Computed values

## BaCaCuGe (space group R3m)
r2SCAN results
calculated density: 3.957 g cm⁻³
mean nearest-neighbor separation: 2.838 Å
unit cell dimension a: 4.312 Å
c lattice constant: 24.52 Å
average distance from the Ge site to its 3 nearest neighbors: 2.490 Å

## BeTe (space group P42/mnm)
r2SCAN results
calculated density: 4.774 g cm⁻³
mean nearest-neighbor separation: 2.428 Å
unit cell dimension a: 6.883 Å
c lattice constant: 4.013 Å
average nearest-neighbor distance around Te (CN = 4): 2.453 Å
experiment: BeTe (zincblende, F-43m): density 5.09 g/cm³ (calculated (X-ray) density)

## AgTi4 (space group I4/mmm)
r2SCAN results
calculated density: 5.784 g cm⁻³
mean nearest-neighbor separation: 2.851 Å
unit cell dimension a: 2.911 Å
c lattice constant: 20.29 Å
average distance from the Ti site to its 12 nearest neighbors: 2.893 Å

## Ba2LuPdO6 (space group Fm-3m)
r2SCAN results
calculated density: 7.641 g cm⁻³
mean nearest-neighbor separation: 2.188 Å
unit cell dimension a: 8.276 Å
average distance from the Lu site to its 6 nearest neighbors: 2.157 Å

## TaFePtPd (space group I-4m2)
r2SCAN results
calculated density: 15.11 g cm⁻³
mean nearest-neighbor separation: 2.727 Å
unit cell dimension a: 3.856 Å
c lattice constant: 7.958 Å
average distance from the Ta site to its 12 nearest neighbors: 2.756 Å

## Ca3SiO (space group Imma)
PBEsol results
calculated density: 2.685 g cm⁻³
mean nearest-neighbor separation: 2.487 Å
unit cell dimension a: 6.592 Å
b lattice parameter: 9.322 Å
c lattice constant: 6.615 Å
average distance from the Ca site to its 2 nearest neighbors: 2.342 Å
experiment: a = 6.668, b = 9.43, c = 6.668 Å (single crystal, 295 K, single-crystal XRD, on the paper's own axes)

## NaInP2Se3S3 (space group P1)
HSE06+D3 results
calculated density: 3.631 g cm⁻³
mean nearest-neighbor separation: 2.215 Å
unit cell dimension a: 6.372 Å
b lattice parameter: 6.415 Å
c lattice constant: 7.103 Å
average distance from the In site to its 6 nearest neighbors: 2.713 Å

## SnN (space group P-62m)
r2SCAN results
calculated density: 7.703 g cm⁻³
mean nearest-neighbor separation: 2.300 Å
unit cell dimension a: 5.713 Å
c lattice constant: 3.037 Å
Sn-site bond distance averaged over the first neighbor shell: 2.308 Å

## Mg2CdZnO4 (space group P-42m)
r2SCAN results
calculated density: 4.697 g cm⁻³
mean nearest-neighbor separation: 2.006 Å
unit cell dimension a: 4.691 Å
c lattice constant: 4.665 Å
average distance from the O site to its 4 nearest neighbors: 2.031 Å

## ScTaO4 (space group I-4m2)
HSE06 results
calculated density: 6.112 g cm⁻³
mean nearest-neighbor separation: 1.986 Å
unit cell dimension a: 3.916 Å
c lattice constant: 10.28 Å
average distance from the Sc site to its 4 nearest neighbors: 2.049 Å

## Rb4ClBr3 (space group Pm-3m), +2.4% uniaxial strain along [110]
HSE06 results
calculated density: 3.086 g cm⁻³
mean nearest-neighbor separation: 3.446 Å
minimum first-shell coordination distance d_min of Cl: 3.446 Å
first-shell Cl bond distance (max.): 3.472 Å
average transverse strain: -0.755 %

## VNi2 (space group Cmcm)
r2SCAN results
calculated density: 8.313 g cm⁻³
mean nearest-neighbor separation: 2.424 Å
unit cell dimension a: 7.519 Å
b lattice parameter: 4.346 Å
c lattice constant: 4.115 Å
average distance from the V site to its 10 nearest neighbors: 2.495 Å

## Cs2GeCl2I2 (space group I4/mmm)
r2SCAN results
calculated density: 3.998 g cm⁻³
mean nearest-neighbor separation: 3.062 Å
unit cell dimension a: 5.416 Å
c lattice constant: 18.78 Å
average distance from the Ge site to its 4 nearest neighbors: 2.708 Å

## AuIn3P2Te2 (space group P-4m2)
r2SCAN results
calculated density: 6.059 g cm⁻³
mean nearest-neighbor separation: 2.637 Å
unit cell dimension a: 4.336 Å
c lattice constant: 12.52 Å
average distance from the Au site to its 4 nearest neighbors: 2.717 Å

## BaMgCd (space group P-6m2)
r2SCAN results
calculated density: 4.410 g cm⁻³
mean nearest-neighbor separation: 3.291 Å
unit cell dimension a: 5.325 Å
c lattice constant: 4.201 Å
average distance from the Cd site to its 3 nearest neighbors: 3.074 Å

## Mo4S7Se (space group Cm)
r2SCAN+D3(BJ) results
calculated density: 5.219 g cm⁻³
mean nearest-neighbor separation: 2.409 Å
b lattice parameter: 3.185 Å
c lattice constant: 5.514 Å
angle between the a and c axes of the conventional cell: 102.5 deg
average distance from the Mo site to its 6 nearest neighbors: 2.416 Å

## RhCuAg3 (space group Cm)
r2SCAN results
calculated density: 10.56 g cm⁻³
mean nearest-neighbor separation: 2.738 Å
unit cell dimension a: 8.721 Å
b lattice parameter: 3.971 Å
c lattice constant: 6.198 Å
angle between the a and c axes of the conventional cell: 134.1 deg

## BaLaNi2Ru2Ge4 (space group C222)
r2SCAN results
calculated density: 7.636 g cm⁻³
mean nearest-neighbor separation: 2.580 Å
unit cell dimension a: 5.783 Å
b lattice parameter: 11.51 Å
c lattice constant: 5.791 Å
average distance from the La site to its 16 nearest neighbors: 3.419 Å

## LiAgAl2TeSe3 (space group Cm)
HSE06 results
calculated density: 4.382 g cm⁻³
mean nearest-neighbor separation: 2.485 Å
unit cell dimension a: 7.922 Å
b lattice parameter: 8.110 Å
c lattice constant: 7.405 Å
angle between the a and c axes of the conventional cell: 121.8 deg

## CaMg2ZnBi2N6 (space group P1)
r2SCAN results
calculated density: 5.999 g cm⁻³
mean nearest-neighbor separation: 2.087 Å
unit cell dimension a: 5.557 Å
b lattice parameter: 6.116 Å
c lattice constant: 6.150 Å
average nearest-neighbor distance around Mg (CN = 4): 2.097 Å

## KSrTlCl6 (space group P312)
r2SCAN results
calculated density: 3.045 g cm⁻³
mean nearest-neighbor separation: 2.710 Å
unit cell dimension a: 7.187 Å
c lattice constant: 6.629 Å
average distance from the K site to its 6 nearest neighbors: 3.170 Å

## Ge5S2Se3 (space group I4/mmm)
PBEsol results
calculated density: 5.372 g cm⁻³
mean nearest-neighbor separation: 2.682 Å
unit cell dimension a: 3.876 Å
c lattice constant: 27.33 Å
average distance from the Ge site to its 6 nearest neighbors: 2.738 Å

## Mg5ZnTe6 (space group P31m)
PBEsol results
calculated density: 4.059 g cm⁻³
mean nearest-neighbor separation: 2.722 Å
unit cell dimension a: 7.820 Å
c lattice constant: 7.358 Å
average nearest-neighbor distance around Zn (CN = 4): 2.646 Å
average nearest-neighbor distance around Mg (CN = 4): 2.788 Å

## HfTiNbSe6 (space group R3)
r2SCAN+D3(BJ) results
calculated density: 6.393 g cm⁻³
mean nearest-neighbor separation: 2.583 Å
unit cell dimension a: 6.220 Å
c lattice constant: 18.45 Å
average nearest-neighbor distance around Hf (CN = 6): 2.641 Å
average nearest-neighbor distance around Ti (CN = 6): 2.572 Å